Computed values

compound & space group & system & theory & remark & result & measured \\
\hline
SnGe & R-3m & - & DFT-LDA & - & density of states within about 0.2 eV of the Fermi energy 0.184 states/eV per atom; mean Fermi velocity ⟨v$_F$⟩ 5.500 10⁵ m/s & - \\
NiAs-type AuSn(10$\bar{1}$0) surface & - & 7.6 Å thick layer & GGA-PBE & doubtful & density of states within about 0.2 eV of the Fermi energy 0.602 states/eV per atom & - \\
InLi$_2$Pd(110) surface & F$\bar{4}$3m & 4.5 Å thick layer & GGA-PBEsol & - & density of states within about 0.2 eV of the Fermi energy 0.358 states/eV per atom & - \\
hafnium metal (Hf) & P6/mmm & - & MS2 & - & density of states within about 0.2 eV of the Fermi energy 0.739 states/eV per atom; mean Fermi velocity ⟨v$_F$⟩ 3.818 10⁵ m/s & - \\
Sc2Co & I4/mcm & (101) surface, 4.2 Å film & GGA-PBE & - & density of states within about 0.2 eV of the Fermi energy 1.144 states/eV per atom & - \\
W3MoSTe7 & Pm & sheet, 1 layer & GGA-PBEsol & - & density of states within about 0.2 eV of the Fermi energy 0.253 states/eV per atom & - \\
Al$_2$CaPbSi & P3m1 & - & GGA-PBEsol & - & density of states within about 0.2 eV of the Fermi energy 0.258 states/eV per atom & - \\
MnNaP & P4/nmm & - & GGA-PBEsol & - & density of states within about 0.2 eV of the Fermi energy 0.525 states/eV per atom; spin polarization near E$_F$ -35.40 %; maximum site-projected spin moment 1.302 μB & ordered moment 3.63 μB (for Mn, at 15 K, by neutron diffraction) \\